## Li2WTcO6 in Pc
r2SCAN+U results
maximum on-site magnetic moment: 1.49 Bohr magnetons
saturation magnetisation μ_0M_s: 0.00 T
energy advantage of parallel spin alignment over the best alternative arrangement: -161.5 meV per magnetic atom

## CaF2-type CoSi2
r²SCAN results
K0: 198 GPa
expt.: CoSi2 (Fm-3m): bulk modulus = 158 GPa (298 K, 660 Å film on Si(100), from fitted C11 and C12, Brillouin scattering)

## ThCuKSe3 in Cmcm, no. 63
r2SCAN+rVV10 results
total magnetic moment per atom: 0.00 μB per atom

## Ga3Co9Nb5Ge2 in P-4, no. 81
r²SCAN results
total magnetic moment per atom: 0.47 μB per atom

## ZnCoSe2 in P-4m2
r²SCAN results
ρ: 5.34 g cm⁻³
energy above the lowest-energy combination of other phases: 0 meV/atom
cohesive energy Ec: 3.39 eV/atom

## Ta5B4C in Pmmn, no. 59
PBE results
ρ: 14.00 g cm⁻³
energy above the lowest-energy combination of other phases: 18 meV/atom
cohesive energy Ec: 8.11 eV/atom
N(EF): 0.30 per eV per atom

## Pt3BrCl5 in P21
r2SCAN+rVV10 results
total magnetic moment per atom: 0.00 μB per atom

## CNI in R3m, no. 160
HSE06+D3 results
theoretical bandgap energy: 5.56 eV

## In2Ni7Si8O26 in P1, no. 1
r2SCAN+U results
formation energy per atom: -2.33 eV/atom

## Ni2CsAs2 in C2/c, no. 15
r²SCAN results
ρ: 5.76 g cm⁻³
energy above the lowest-energy combination of other phases: 7 meV/atom
cohesive energy Ec: 3.61 eV/atom
N(EF): 0.41 per eV per atom

## MgGd in P4/mmm, no. 123
r²SCAN results
K0: 41 GPa

## Sn4V3CsSb in P6/mmm, no. 191
the learned potential PET-OMATPES, at its own relaxed structure and not DFT's results
volume after relaxation with a machine-learning potential only: 28.25 Å3/atom
E_form (relaxed and evaluated with an ML potential): -0.165 eV/atom
MLIP E_hull (MLIP-relaxed structure): 66 meV/atom

## ReFeN2 in P63/mmc, no. 194
r²SCAN results
maximum on-site magnetic moment: 3.08 Bohr magnetons
saturation magnetisation μ_0M_s: 0.94 T
abs(P(EF)): 68 %
energy advantage of parallel spin alignment over the best alternative arrangement: 12 meV per magnetic atom

## Ti4TcSi2B in Ima2
r²SCAN results
K0: 183 GPa

## K2MnFeF6 in Immm, start: r²SCAN
spin-polarised G0W0 from r2SCAN results
E(lowest empty d) − E_CBM (G0W0, r2SCAN starting point): 0.82 eV

## Fe3MnTa2 in P63/mmc, no. 194
r²SCAN results
ρ: 11.97 g cm⁻³
energy above the lowest-energy combination of other phases: 26 meV/atom
cohesive energy Ec: 5.60 eV/atom
N(EF): 0.76 per eV per atom

## C14 Be2Fe, non-spin-polarized
r²SCAN results
formation energy per atom: 0.00 eV/atom

## orthorhombic CoNdO3 in Pnma, no. 62
PBE results
V/N: 11.1 Å3/atom
expt.: CoNdO3 (Pm-3m): volume = 10.72 Å³/atom (diffraction)

## Ni2BaGe2O8 in P-1, no. 2, element: Li
r2SCAN+U results
average Li insertion potential: 3.94 V
Li insertion capacity: 99 mAh/g

## NbCuAg2Se4 in P-42m, no. 111
HSE06 results
theoretical minimum direct energy gap: 2.53 eV

## W4GeTe in Pmma, no. 51
PBE results
V/N: 19.2 Å3/atom

## Ti2CoBa2O7 in P-421m, no. 113
r2SCAN+U results
formation energy per atom: -2.99 eV/atom

## WHo6O12 in R-3, no. 148
PBE results
remark: 4f moments left out
total magnetic moment per atom: 0.00 μB per atom

## Rb2Sr(O2)2 in Fddd
r²SCAN results
ρ: 3.57 g cm⁻³
cohesive energy Ec: 3.64 eV/atom

## ZrOSe in P213, no. 198
r²SCAN results
V/N: 16.6 Å3/atom

## RhFe5N4 in P-4m2, no. 115
r²SCAN results
ρ: 6.45 g cm⁻³
energy above the lowest-energy combination of other phases: 119 meV/atom
cohesive energy Ec: 4.84 eV/atom
N(EF): 0.52 per eV per atom

## CrLaAs2 in P4/nmm, no. 129
PBE results
formation energy per atom: -0.80 eV/atom

## AuLiI4 in P-1, no. 2
HSE06 results
theoretical minimum direct energy gap: 1.44 eV

## VBa2SeS4 in C2/m, no. 12
r2SCAN+rVV10 results
formation energy per atom: -1.67 eV/atom

## RbTlCl3 in Fm-3m
HSE06 results
theoretical bandgap energy: 1.42 eV

## NaLiZr2S5 in C2/m
r2SCAN+rVV10 results
formation energy per atom: -1.69 eV/atom

## Fe2BaO3Se in P-31m, no. 162
PBE results
maximum on-site magnetic moment: 3.05 Bohr magnetons
saturation magnetisation μ_0M_s: 0.00 T
energy advantage of parallel spin alignment over the best alternative arrangement: -670 meV per magnetic atom